Calculated properties

compound & space group & case & method & calculated E_g^dir [eV] & experimental value \\
\hline
orthorhombic Hf3SiO8 & Immm & +1.6% [010] uniaxial strain & HSE06@PBE & 4.648 & - \\
cubic perovskite PbTiO3 & - & - & LDA & 1.602 & - \\
tetragonal ordered Cd0.2Zn0.8O & I-4m2 & at the lattice parameters of MgZn4O5 & AM05 & 0.551 & - \\
ZrTiO4 & Cmmm & +2% biaxial strain in the (001) plane, other dimensions held & HSE06 & 3.691 & unstrained ZrTiO4 (alloy, Pbcn): band gap = 3.65 eV (diffuse reflectance at room temperature) \\